Calculations on ε-CoSi with SCAN yield an average volume per atom of 10.4 Å³ per atom.
Calculations on MoWSe₂Te₂ (P6̄m2) ((0001) biaxial strain, ε∥ = -2.25%, ε⊥ = 0) with PBE+D3(BJ) (remark: doubtful) yield a mean clamped-ion dielectric constant of 17.63.
Calculations on half-Heusler BiNiY with DFT-PBEsol yield a K0 of 89 GPa.
With PBE0@PBE, we obtain for AlGaIn₂O₆ (P6̄m2) a theoretical energy band gap of 3.88 eV.
With DFT-r2SCAN, we obtain for TiHfGe₂Si₂ (F222) (+1.2% (001) biaxial strain) an average DOS within approximately ±0.2 eV of the Fermi level of 0.330 states/eV per atom, a ΔE vs. the undeformed cell of 3.474 meV atom⁻¹ and an avg. in-plane stress (+ = tension) of 2.824 GPa.
Calculations on ZrGeSiN₄ (I2₁2₁2₁) with DFT-PBEsol (remark: doubtful) yield an electron effective mass of 0.86 m_0.
Calculations on MoGeO4 (I-4m2) (at 6 GPa) with SevenNet-0+D3(BJ) (machine-learned potential) (remark: without LO-TO splitting) yield a maximum zone-center phonon frequency (no LO-TO splitting) of 649 cm^-1.
With PBE+D3(BJ), we obtain for MnCl2 (P42/nmc) (on the lattice of ZnCl2) a magnetic moment of 1.67 μB per atom.
With PBE+D3, we obtain for B₄NP₃ (Pmm2) a harmonic mean of the directional hole effective masses of 0.299 m_0.
Calculations on Ni₂LaGe₂ (I4/mmm) with LAK (remark: doubtful: it includes the strain energy of another functional's geometry) yield a ΔEf of -0.63 eV/atom.
With DFT-PBEsol, we obtain for Zn6S4SeTe (P3m1) a G_VRH of 30.87 GPa, a Young's modulus (Voigt–Reuss–Hill average) of 80.63 GPa, an elastic constant C11 of 113.5 GPa, an elastic constant C12 of 51.05 GPa and an elastic constant C13 of 40.65 GPa.
With DFT-PBE, we obtain for AlSb (P4/mmm) a ρ_calc of 5.031 g/cm³, an average nearest-neighbor distance of 2.871 Å, a cell parameter a of 4.080 Å, a c-axis length of 8.847 Å and an average Al-site bond length (6 nearest neighbors) of 2.916 Å. In experiments on AlSb (F-43m), the density is 4218 kg/m³ (298 K).
Calculations on NaCl-type SrO (-2% uniaxial deformation along [001]) with HSE06@PBE yield a theoretical minimum direct band gap of 5.041 eV. Experimentally, SrO (Fm-3m) has a smallest direct gap of 5.79 eV (at X, at an unstated temperature, by optical measurements, on a single crystal).
Calculations on ordered Ge₁.₅Si₁.₅N₄ (Pm) with PBEsol+D3(BJ) yield a harmonic mean of the directional hole effective masses of 1.166 m_0.
With DFT-PBEsol, we obtain for Al₂GaN₃ (P3m1) (+1% (112̄0) biaxial strain) an average volume per atom of 10.9 Å³ per atom.
With DFT-HSE06, we obtain for ScHO₂ (Cmc2₁) a theoretical minimum direct band gap of 6.228 eV.